DFT results

* TiN, uniaxial strain ∥ [110]: -3.6%, transverse dimensions constant: MEAM (force field) energy difference ΔE with respect to the unstrained lattice 24.98 meV/atom, σ$_{uniaxial}$ (tensile > 0) -24.43 GPa
* ilmenite-type MgSnO3 [R-3]: PET-OMAD-S (machine-learned potential) volume 11.3 Å³/atom
* KO [P6$_3$/mmc]: GGA-PBEsol volume 17.7 Å³/atom; vs measured: KO (Cmce): volume = 19.10 Å³/atom (diffraction)
* antifluorite K$_2$Te, +2% isotropic strain within the (001) plane: GGA-PBEsol volume 45.0 Å³/atom; vs measured: unstrained K2Te (Fm-3m): volume = 46.50 Å³/atom (diffraction)
* LaRuC [P4/nmm]: r²SCAN ρλ figure of merit for basal-plane transport 14.14 10⁻¹⁶ Ω m², ρ × λ parallel to the c axis 15.87 10⁻¹⁶ Ω m², Poisson's ratio (Hill) 0.295, longitudinal acoustic velocity (polycrystalline average) 3.859 km/s, transverse elastic wave velocity in the polycrystal 2.081 km/s, Debye temperature Θ$_D$ from the average sound velocity 256.0 K
* Ta$_2$VN$_3$ [P$\bar{6}$m2]: PET-OMat-S (machine-learned potential) lowest zone-centre optic mode frequency (negative when imaginary) 116.8 cm⁻¹
* BaS [Fm$\bar{3}$m], lattice parameters set to SrS values: GGA-PBE calculated energy band gap 1.87 eV; vs measured: unstrained BaS (NaCl type, Fm-3m): band gap = 3.81 eV (single crystal, 2 K, indirect, X conduction band to Γ valence band)
* fluorite-type SiO$_2$: GGA-PBEsol energy relative to the rutile phase 1069 meV/atom
* Sc$_2$InN$_3$ [I4/mmm]: LDA calculated energy band gap 0.38 eV
* ordered Cd$_{0.5}$Zn$_{0.5}$Se [P$\bar{4}$m2], under 6 GPa: GGA-PBEsol volume strain ε$_V$ -8.111 %
* L12 Zr$_3$Al, under 4 GPa: GGA-PBEsol total EPC strength λ 0.399, mean free path l$_e$ of conduction electrons at 300 K 5.094 nm
* ordered K$_{0.5}$Li$_{0.5}$I [P4/mmm]: GGA-PBE volume 38.3 Å³/atom
* NaGaTe2 [I-42d], on the lattice of CuGaTe2: PBEsol+D3(BJ) electron band mass 0.47 m_e
* Ta$_3$VC$_4$ [Cmmm]: SevenNet-l3i5 (machine-learned potential) arithmetic mean of the Voigt and Reuss shear moduli 158.3 GPa, Young's modulus E in the Hill approximation 407.2 GPa, Poisson's ratio (Hill) 0.286, longitudinal acoustic velocity (polycrystalline average) 6.544 km/s, transverse elastic wave velocity in the polycrystal 3.581 km/s, Debye temperature Θ$_D$ from the average sound velocity 538.0 K
* BeZn$_2$S$_2$Se [P3m1], +1.5% isotropic strain within the (0001) plane: PET-OMat-S (machine-learned potential) volume 19.8 Å³/atom
* WMo$_2$Pt [P4/mmm]: r²SCAN electronic DOS in a window of about ±0.2 eV centered on the Fermi energy 0.746 states/eV per atom, mean Fermi speed 6.262 10⁵ m/s, arithmetic mean of the Voigt and Reuss shear moduli 122.7 GPa, Young's modulus E in the Hill approximation 322.9 GPa, elastic stiffness coefficient c$_{11}$ 386.2 GPa, elastic stiffness coefficient c$_{12}$ 244.8 GPa
* YGaN$_2$ [P$\bar{4}$m2]: GGA-PBEsol electron band mass 0.22 m_e
* zinc-blende AlP [F$\bar{4}$3m], uniaxial strain ∥ [001]: +2.4%, transverse dimensions constant: r2SCAN+D4 calculated minimum direct band gap 3.760 eV; vs measured: unstrained AlP (F-43m): smallest direct gap = 3.62 eV
* cubic perovskite LiBaF$_3$: PET-MAD-S 1.6 (machine-learned potential) lowest zone-centre optic mode frequency (negative when imaginary) 142.6 cm⁻¹
* AlBP$_2$ [P$\bar{4}$m2], uniaxial strain ∥ [100]: +2%, transverse dimensions constant: GGA-PBEsol calculated minimum direct band gap 0.447 eV
* WTaGe2Si2 [P4/mmm]: r²SCAN (remark: doubtful) ħω_p,c 2.517 eV, ρ × λ parallel to the c axis 52.67 10⁻¹⁶ Ω m²
* TaMo$_3$ [P4/mmm]: GGA-PBE (remark: doubtful) electronic DOS in a window of about ±0.2 eV centered on the Fermi energy 0.521 states/eV per atom, mean Fermi speed 6.624 10⁵ m/s
* KO3Br [R3m], +2.4% biaxial strain in the (0001) plane: HSE06@PBE calculated minimum direct band gap 5.139 eV
* GaN, +1.6% isotropic strain within the (11$\bar{2}$0) plane: GGA-PBEsol volume 11.6 Å³/atom; vs measured: unstrained GaN (P63mc): volume = 11.52 Å³/atom (diffraction)